Computed values

* Cd6S3SeTe2 (P3m1), +1.5% biaxial strain in the (0001) plane: PET-MAD-S 1.6 (machine-learned potential) atomic volume 29 Å³ per atom
* CsCl-type RuZr: GGA-PBE atomic volume 17 Å³ per atom; vs experimental value: volume 17.21 Å³/atom (diffraction)
* ordered W0.5Mo0.5S2 (P-6m2), -3% (0001) biaxial strain: PBE+D3(BJ) atomic volume 16 Å³ per atom
* LaSb3O9 (C2221): SevenNet-l3i5 (machine-learned potential) atomic volume 18 Å³ per atom; vs experimental value: LaSb3O9 (P21/m): volume 13.25 Å³/atom (293 K, diffraction)
* gamma-yttrium disilicate (P2_1/c), -0.75% (001) biaxial strain: GGA-PBEsol atomic volume 13 Å³ per atom; vs experimental value: unstrained Y2Si2O7 (C2/m): volume 12.92 Å³/atom (280 K, diffraction)
* ordered Hf0.5Zr0.5O2 (Pc), +0.8% [010] uniaxial strain: MACE-MPA-0 (machine-learned potential) atomic volume 12 Å³ per atom
* lithium arsenide (Li3As) (P6/mmm): PET-OMat-S (machine-learned potential) atomic volume 22 Å³ per atom; vs experimental value: Li3As (P63/mmc): volume 16.27 Å³/atom (diffraction)
* tetragonal CsAuI3 (I4/mmm), +1.2% biaxial strain in the (100) plane: GGA-PBE atomic volume 46 Å³ per atom; vs experimental value: unstrained CsAuI3 (I4/mmm): volume 41.49 Å³/atom (297 K, diffraction)
* W2AlCuO8 (P2): MACE-MPA-0 (machine-learned potential) atomic volume 11 Å³ per atom
* ordered Ge0.25Si0.75O2 (Immm): MACE-MPA-0 (machine-learned potential) atomic volume 8 Å³ per atom
* PtCo2Fe3 (P4/mmm): GGA-PBEsol atomic volume 12 Å³ per atom
* α-sodium disulfide: AM05 atomic volume 23 Å³ per atom; vs experimental value: NaS (R-3m): volume 26.23 Å³/atom (diffraction)
* MoC2 (P63/mmc): GGA-PBEsol atomic volume 9 Å³ per atom
* ordered W0.8Mo0.2N (P-6m2), +0.8% (0001) biaxial strain: PET-MAD-S 1.6 (machine-learned potential) atomic volume 10 Å³ per atom
* L12 AuPd3 (Pm-3m), +1% (110) biaxial strain: GGA-PBEsol atomic volume 15 Å³ per atom
* Nb3MoSi8 (P2/m): optB88-vdW atomic volume 15 Å³ per atom
* ordered Mo0.5W0.5O3 (P4/mmm), +0.5% (001) biaxial strain: GGA-PBE atomic volume 14 Å³ per atom
* Mo2TaCN2 (Cm), -1.6% (100) biaxial strain: GGA-PBEsol atomic volume 10 Å³ per atom
* c-boron arsenide, -2.4% (001) biaxial strain: GGA-PBE atomic volume 13 Å³ per atom; vs experimental value: unstrained BAs (F-43m): volume 13.63 Å³/atom (diffraction)
* GeBi2Sb2S7 (P3m1): rev-vdW-DF2 atomic volume 24 Å³ per atom
* Ni2Ta (I4/mmm), +1.5% (100) biaxial strain: MACE-MPA-0 (machine-learned potential) atomic volume 14 Å³ per atom; vs experimental value: unstrained Ni2Ta (I4/mmm): volume 13.23 Å³/atom (diffraction)
* RuRh2CoAl4 (P4mm), -1.5% biaxial strain in the (001) plane: GGA-PBEsol atomic volume 12 Å³ per atom
* Al2FeLuO6 (P4/mmm), at 2.5 GPa: MACE-MPA-0 (machine-learned potential) atomic volume 10 Å³ per atom
* CoIr7Ti4 (C2/m): r²SCAN atomic volume 15 Å³ per atom